Calculated properties

Mg2TlGa (F-43m) / PET-OMat-S (machine-learned potential) (remark: without LO-TO splitting) / top optical phonon 192 cm-1
InGaAsBi (R3m) / PET-OMAD-S (machine-learned potential) (remark: without LO-TO splitting) / top optical phonon 228 cm-1
ordered W0.5Mo0.5Se2 (#187), (0001) plane strained biaxially by +3% / PET-OMat-S+D3(BJ) (machine-learned potential) (remark: without LO-TO splitting) / top optical phonon 337 cm-1
Li4Tl3GaSe8 (#160) / PET-OMAD-S (machine-learned potential) (remark: without LO-TO splitting) / top optical phonon 408 cm-1
ScGe2TaO6 (#123) / SevenNet-l3i5 (machine-learned potential) (remark: without LO-TO splitting) / top optical phonon 782 cm-1
YCu2GaO4 (#164) / MACE-MPA-0 (machine-learned potential) (remark: without LO-TO splitting) / top optical phonon 677 cm-1
ZrGeSi2O8 (#12) / rigid-ion Morse (force field) (remark: without LO-TO splitting) / top optical phonon 993 cm-1
Sc2InN3 (#123) / PBEsol (remark: without LO-TO splitting) / top optical phonon 622 cm-1
Ge7Sn5 (#146) / GFN1-xTB (tight binding) (remark: without LO-TO splitting) / top optical phonon 259 cm-1
Ga4PAsSb2 (#156) / PBEsol (remark: without LO-TO splitting) / top optical phonon 346 cm-1
CuSe3 (#123) / PBE+D4 (remark: without LO-TO splitting) / top optical phonon 299 cm-1
B4N3P (P-43m) / optB88-vdW (remark: without LO-TO splitting) / top optical phonon 1160 cm-1
α-Sn (Fd-3m) / PET-OMAD-S (machine-learned potential) (remark: without LO-TO splitting) / top optical phonon 183 cm-1; vs measured: Sn (alpha (diamond cubic), Fd-3m): highest zone-centre phonon 196.7 cm⁻¹ (film, 300 K, Raman mapping)
zinc-blende Sn0.5Ge0.5, ε_biax = +3% in the (001) plane, all other strains zero / PET-OMAD-S (machine-learned potential) (remark: without LO-TO splitting) / top optical phonon 211 cm-1
Ge7C (P3m1) / PBE (remark: without LO-TO splitting) / top optical phonon 582 cm-1
hafnium germanate (HfGeO4) (#119) / CHGNet 0.3.0 (machine-learned potential) (remark: without LO-TO splitting) / top optical phonon 669 cm-1